Calculated properties

TaPtSe₄ (space group P3̄m1, no. 164), P3̄m1 ordered phase, 50% dissimilar pairs; vdW-DF2 (remark: doubtful: it includes the strain energy of another functional's geometry); formation enthalpy: -0.35 eV/atom
Au₂ZnGeS₄ (space group Pmn2₁, no. 31); DFT (LDA) (remark: doubtful: it includes the strain energy of another functional's geometry); formation enthalpy: -0.27 eV/atom
Eu₂Zn₇Al (space group P4̄m2, no. 115), -1% uniaxial deformation along [110]; DFT-PBEsol; cell volume per atom: 18.5 Å^3/atom
low cristobalite (SiO₂); rigid-ion Morse (force field) (remark: without LO-TO splitting); top zone-centre optical mode: 1087 cm^-1; vs measured: highest zone-centre phonon = 1196 cm⁻¹ (powder, infrared spectroscopy)
Cu3AgNb4O12 (space group P1), at 5 GPa; DFT (r2SCAN); longest O–neighbour distance in the first coordination sphere: 2.220 Å; ΔV/V0: -2.611 %
TaIr₂ (space group Cmmm, no. 65), -3% uniaxial deformation along [100]; DFT-PBEsol; cell volume per atom: 14.9 Å^3/atom
Mn₃Sn (space group Fm3̄m, no. 225), under uniaxial strain of -4.5% in the [001] direction, other dimensions fixed; rVV10 (remark: not the ground state; doubtful); orbital magnetic moment of the most magnetic element: 0.019 μ_B; energy relative to the unstrained structure: 17.77 meV/atom; longitudinal stress in uniaxial tension (+) or compression (−): -10.22 GPa
In₃Ga₅C₆ (space group Pm, no. 6); DFT-PBEsol; formation enthalpy: 0.76 eV/atom
Ca₂MnBiO₆ (space group C2/m, no. 12), -2.4% uniaxial deformation along [010]; DFT (r2SCAN); net spin moment: 0.32 μB per atom
Sn2GeSeTe2 (space group P3m1), -3% biaxial strain in the (0001) plane, other dimensions held; hybrid DFT (HSE06) (remark: doubtful: the gap is so narrow that the bands may be crossed or inverted); calculated smallest direct gap: 0.419 eV
Cd2HfTiO6 (space group R3), +3% uniaxial strain along [0001]; DFT-PBEsol (remark: doubtful); directional harmonic mean hole mass ⟨1/mh*⟩⁻¹: 1.681 m₀
Ag2InBi3 (space group Amm2), +1.5% biaxial strain in the (001) plane; DFT (r2SCAN); unit-cell parameter a: 3.498 Å; unit cell dimension b: 5.172 Å; c-axis lattice parameter: 17.84 Å; crystallographic density Dx: 9.852 g/cm³; average distance from each atom to its closest neighbor: 2.999 Å; shortest Bi nearest-neighbour distance: 3.015 Å
C₁₆H₄Cl₄N₄ (space group P1̄, no. 2); r2SCAN50; calculated smallest direct gap: 4.433 eV
Co₂PdCu₂ (space group C2/m, no. 12); EAM (force field); cell volume per atom: 12.3 Å^3/atom
BaTiSe3 (space group P63/mmc); PET-OMat-S (machine-learned potential); cell volume per atom: 26.4 Å^3/atom
Sn4GeS4Se6 (space group P3m1), +1.2% uniaxial strain along [0001]; HSE06+D3; mean transverse strain ε_trans: -0.036 %
ThBi (space group Imma); DFT (LDA) (remark: doubtful: it includes the strain energy of another functional's geometry); formation enthalpy: -0.38 eV/atom
tetragonal AgInSe₂, biaxial ε∥ = -0.5%, (110) plane; OFR2; energy relative to the unstrained structure: 0.338 meV/atom; average in-plane normal stress (+ tensile, − compressive): -0.351 GPa
MgCd4Zn2Te7 (space group Imm2); vdW-DF2; calculated smallest direct gap: 0.704 eV
La₂PtAs₂ (space group P6₃/mmc, no. 194); MS0; DOS near EF (about ±0.2 eV): 0.150 states/eV per atom
Ba₂ScO₄ (space group I4/mmm, no. 139); DFT (LDA); DOS near EF (about ±0.2 eV): 1.167 states/eV per atom
Al₃PAs₂ (space group I4̄m2, no. 119); DFT (LDA) (remark: without LO-TO splitting); top zone-centre optical mode: 433 cm^-1
AgNiI₄ (space group C2, no. 5), sheared by +4.5% between the [010] and [100] axes; DFT (LDA); maximum local spin moment: 1.070 μ_B
VPt₂S₆ (space group P3̄m1, no. 164), at a pressure of 4 GPa; rev-vdW-DF2; cell volume per atom: 16.8 Å^3/atom
Rh₃Ni₃Ru₂Al₈ (space group P4/mmm, no. 123), P4/mmm ordered phase, 67% dissimilar pairs; DFT-PBEsol; cell volume per atom: 12.7 Å^3/atom
Pb₃FeNb₂O₉ (space group P3̄m1, no. 164); DFT (r2SCAN); net spin moment: 0.27 μB per atom
Pb₃STe₂ (space group Immm, no. 71); hybrid DFT (HSE06); longest Pb–neighbour distance in the first coordination sphere: 3.266 Å
Ba₂NiO₄ (space group Fd3̄m, no. 227); SevenNet-l3i5 (machine-learned potential); polycrystalline shear modulus in the Voigt-Reuss-Hill approximation: 26.89 GPa; aggregate Young's modulus Y (VRH): 72.36 GPa; elastic stiffness constant C11: 123.3 GPa; elastic stiffness constant C12: 55.61 GPa; elastic stiffness constant C44: 23.04 GPa; Poisson's ratio (Voigt–Reuss–Hill average): 0.346
LaCdPb (space group P6₃mc, no. 186); AM05; formation enthalpy: -0.43 eV/atom
Ti₄InN₂S (space group P6̄m2, no. 187), biaxial ε∥ = +2.4%, (112̄0) plane; HSEsol; cell volume per atom: 13.2 Å^3/atom
HfTiVTe₆ (space group P3m1, no. 156); r2SCAN+D3(BJ); DOS near EF (about ±0.2 eV): 0.508 states/eV per atom; spin polarization near the Fermi level: 45.15 %; maximum local spin moment: 1.711 μ_B
Ni₃Al₅ (space group Cmmm, no. 65); SevenNet-0 (machine-learned potential); ΘD (elastic): 363.6 K